Computed values

1. Mo₃VO₆ [R3], element: Mo: PBEsol+U+V (U and V by linear response) largest moment of an atom by PBEsol+U+V 1.71 μB
2. perovskite BiSrO₃: PBE net moment 0.00 μB/atom
3. BaGdTh2As4 [Imma]: r²SCAN+rVV10 largest atomic moment 7.08 μB, magnetisation 0.00 T, size of the spin polarisation at Fermi level 0.0 %, lead of parallel spins over the best other order -5 meV per magnetic atom
4. NaH₂BS₃O₁₂ [P1]: r²SCAN+rVV10 energy of formation -1.57 eV/atom
5. BeMoB₂ [C2/m]: PBE density 6.05 g/cm³, cohesive energy 5.70 eV/atom, states at Fermi level 0.35 per eV per atom
6. caesium hexachloroantimonate [R3̄m]: r2SCAN electronic permittivity by r2SCAN 3.00
7. FeCs₂Cl₆ [Fm3̄m]: r²SCAN+U+rVV10 density 3.49 g/cm³, energy above competing phases 66 meV/atom, states at Fermi level 0.54 per eV per atom
8. Co₄SrK₃O₈ [P4̄]: r²SCAN+U energy of formation -1.59 eV/atom
9. LaBaKI₆ [Fdd2]: r2SCAN calculated band gap 3.67 eV
10. NaLiMg2F6 [R3]: DD-r²SCANH calculated band gap 13.89 eV
11. CsTl3(CO3)Cl2 [Pm]: r²SCAN+rVV10 shear modulus 7 GPa, Young's modulus 19 GPa
12. Fe2GeO4 [Fd-3m]: r2SCAN volume 10.5 Å³/atom; vs experimental value: volume = 10.63 Å³/atom (diffraction)
13. Bi₂Mg₂Ca [P3̄m1]: r²SCAN+rVV10 net moment 0.00 μB/atom
14. Fe₃TaTiSi [P6₃mc]: r2SCAN volume 12.9 Å³/atom
15. NbI₂Br₂ [Cm]: r²SCAN+rVV10 calculated least direct gap 0.69 eV
16. CrNaOF₂ [C2/c]: r2SCAN density 3.93 g/cm³, energy above competing phases 212 meV/atom, cohesive energy 4.50 eV/atom